{"compound": "Ti₂CrIr₂CuGa₂", "space_group": "#115", "system": "P-4m2 order with 67% unlike pairs", "method": "PBEsol+DMFT", "largest lasting moment of a d shell in the paramagnet [μB]": 0.583, "largest instantaneous moment of a d shell [μB]": 2.001, "mass enhancement of the quasiparticles": 1.338}
{"compound": "FeZn₂", "space_group": "#139", "system": "spins parallel", "method": "r2SCAN", "net moment [μB/atom]": 0.87}
{"compound": "Mn₄Si₇", "space_group": "#116", "system": "+1.6% uniaxial strain along [001]", "lab value": "unstrained Mn4Si7 (P-4c2): volume 12.16 Å³/atom (diffraction)", "method": "PBEsol", "volume [Å³/atom]": 11.7}
{"compound": "PbTi₂HfO₆", "space_group": "#225", "system": "at 8 GPa", "method": "optB86b-vdW", "spin polarisation near the Fermi level [%]": 34.77}
{"compound": "W₆CoPtNi₄", "space_group": "#38", "method": "SevenNet-0 (machine-learned potential)", "volume [Å³/atom]": 13.9}
{"compound": "γ-Ni₂SiO₄", "method": "r2SCAN+rVV10", "net moment [μB/atom]": 0.57}
{"compound": "Fe₂Rh₄InGa", "space_group": "#123", "method": "PBEsol", "lattice constant a [Å]": 4.177, "lattice constant c [Å]": 6.379, "density [g/cm³]": 10.56, "mean distance to the nearest neighbour [Å]": 2.597}
{"compound": "Nb₃Ni₂Si₃Ge", "space_group": "#8", "method": "r2SCAN-L", "remark": "doubtful: it includes the strain energy of another functional's geometry", "energy of formation [eV/atom]": -0.42}
{"compound": "Pt₃TeSe₃S₂", "space_group": "#8", "system": "-3% biaxial strain in the (010) plane", "method": "HSE06", "computed band gap [eV]": 0.00}
{"compound": "CdHg₅Te₆", "space_group": "#156", "method": "HSE12s", "computed smallest direct gap [eV]": 0.165}
{"compound": "Co₃Ni", "space_group": "#187", "method": "WC", "orbital moment of the most magnetic element [μB]": 0.082}
{"compound": "Be3N2", "space_group": "P63/mmc", "system": "+3% biaxial strain in the (0001) plane", "lab value": "unstrained Be3N2 (Ia-3): volume 6.75 Å³/atom (diffraction)", "method": "PET-OMAD-S (machine-learned potential)", "volume [Å³/atom]": 7.1}
{"compound": "PbCd₂SeTe₂", "space_group": "#139", "method": "PBEsol", "remark": "without LO-TO splitting", "top optical phonon [cm-1]": 120}
{"compound": "Ru₆CoAu", "space_group": "#200", "method": "LAK", "remark": "doubtful: it includes the strain energy of another functional's geometry", "energy of formation [eV/atom]": 0.48}
{"compound": "FeGa6Ge2", "space_group": "P-62m", "method": "HSE06", "remark": "without LO-TO splitting", "top optical phonon [cm-1]": 257}
{"compound": "MoGe₂", "space_group": "#180", "system": "-0.75% biaxial strain in the (0001) plane", "method": "PET-OMAD-S (machine-learned potential)", "energy relative to the unstrained cell [meV/atom]": 1.607, "mean in-plane stress, positive in tension [GPa]": -2.357}